Computed values

Within r2SCAN+rVV10, MgSe [Pm-3n] is found to have an elastic shear modulus of 9.4 GPa, a Young's modulus of 26.2 GPa, a Poisson's ratio of 0.39, a calculated density of 2.67 g/cm³, a bulk modulus of elasticity of 40.0 GPa and a universal anisotropy of 3.1. Experimentally, MgSe (Fm-3m) has a bulk modulus of 62.8 GPa (powder, energy-dispersive X-ray diffraction under pressure). Experimentally, MgSe (rock salt, Fm-3m) has a density of 4.2 g/cm³.
Nd2CdGe2 [P4/mbm] was studied in DFT (r2SCAN), where its elastic shear modulus equals 44.8 GPa, its Young's modulus equals 112 GPa, its Poisson's ratio equals 0.25, its calculated density equals 7.44 g/cm³, its bulk modulus of elasticity equals 73.2 GPa and its universal anisotropy equals 1.1.